{"formula": "trigonal Ba2MgAu", "sg": "P3m1", "xc": "LDA", "computed Eg [eV]": 0.00}
{"formula": "orthorhombic ordered TaAl1.5In0.5", "sg": "Fmmm", "xc": "r²SCAN+SOC", "computed Eg [eV]": 0.00}
{"formula": "monoclinic Ag2In2SeS3", "sg": "C2", "case": "+1.5% biaxial strain in the (001) plane, other dimensions held", "xc": "HSE12", "computed Eg [eV]": 1.70}
{"formula": "cubic Au2S", "sg": "Pn-3m", "case": "+0.8% uniaxial strain along [111]", "xc": "DD-r²SCANH", "computed Eg [eV]": 3.25}
{"formula": "Ca3PbF8", "sg": "Pm-3m", "case": "+1.6% biaxial strain in the (001) plane", "xc": "B3PW91", "computed Eg [eV]": 6.78}
{"formula": "tetragonal BeO", "sg": "I4/m", "case": "+1.5% biaxial strain in the (001) plane", "measured": "unstrained BeO (bromellite, P63mc): band gap 10.2 eV", "xc": "r²SCAN50", "computed Eg [eV]": 11.43}
{"formula": "cubic ScRhNiZn", "sg": "F-43m", "xc": "HISS", "computed Eg [eV]": 0.00}
{"formula": "tetragonal Sr2K2NiO2S2", "sg": "I4/mmm", "xc": "PBEsol", "computed Eg [eV]": 0.00}
{"formula": "rhombohedral Mg3Zn4S5Se2", "sg": "R3m", "xc": "mBJ", "computed Eg [eV]": 3.35}
{"formula": "tetragonal ordered Mg0.5Zn0.5O", "sg": "I4_1/amd", "measured": "Mg0.5Zn0.5O (alloy): band gap 4.5 eV (film)", "xc": "HSE06", "computed Eg [eV]": 3.70}
{"formula": "monoclinic PbMn2I6", "sg": "C2/m", "xc": "PBEsol+DMFT", "computed Eg [eV]": 2.98}
{"formula": "hexagonal SnS", "sg": "P6_3mc", "case": "on the lattice of SnSe", "measured": "unstrained SnS (alpha-SnS, orthorhombic Pnma): band gap 1.05 eV", "xc": "HISS", "computed Eg [eV]": 1.01}
{"formula": "hexagonal Zr5Ta", "sg": "P-62m", "case": "on the lattice of Ti5Ta", "xc": "optB88-vdW", "computed Eg [eV]": 0.00}
{"formula": "orthorhombic Ga", "sg": "Cmcm", "case": "at 6 GPa", "measured": "Ga (phase not stated) at ambient pressure: band gap 0 eV (a metal, no gap)", "xc": "r²SCAN", "computed Eg [eV]": 0.00}
{"formula": "SnGe3Si6", "sg": "Imm2", "case": "+3% biaxial strain in the (100) plane, other dimensions held", "xc": "r²SCAN+rVV10", "remark": "doubtful: the gap is so narrow that the bands may be crossed or inverted", "computed Eg [eV]": 0.14}
{"formula": "tetragonal Ga3P2As", "sg": "I-4m2", "xc": "LDA", "computed Eg [eV]": 1.35}
{"formula": "rhombohedral In3GaAlSb5", "sg": "R3m", "case": "+3% shear strain between [0001] and [1-100]", "xc": "HSE12s+SOC", "remark": "doubtful: the gap is so narrow that the bands may be crossed or inverted", "computed Eg [eV]": 0.11}
{"formula": "ScV5", "sg": "Cmmm", "case": "on the lattice of ScMo5", "xc": "LDA", "computed Eg [eV]": 0.00}
{"formula": "cubic Sr3GeO5", "sg": "P-43m", "case": "at 15 GPa", "xc": "TPSSh", "computed Eg [eV]": 3.74}
{"formula": "orthorhombic Ba2AuCuAs2", "sg": "Amm2", "xc": "r²SCAN", "computed Eg [eV]": 0.00}
{"formula": "tetragonal La3YO4Br2I2", "sg": "I4mm", "xc": "HSE06+D3(BJ)", "computed Eg [eV]": 4.70}
{"formula": "monoclinic Na2La2SeS3", "sg": "Cm", "xc": "r²SCAN0", "computed Eg [eV]": 4.21}
{"formula": "ZnO", "sg": "P3m1", "case": "+2.4% biaxial strain in the (0001) plane, other dimensions held", "measured": "unstrained ZnO (P63mc): band gap 3.2 eV (300 K)", "xc": "WC", "computed Eg [eV]": 0.54}
{"formula": "GaAl2B2Sb5", "sg": "R3m", "xc": "revTPSS", "computed Eg [eV]": 0.00}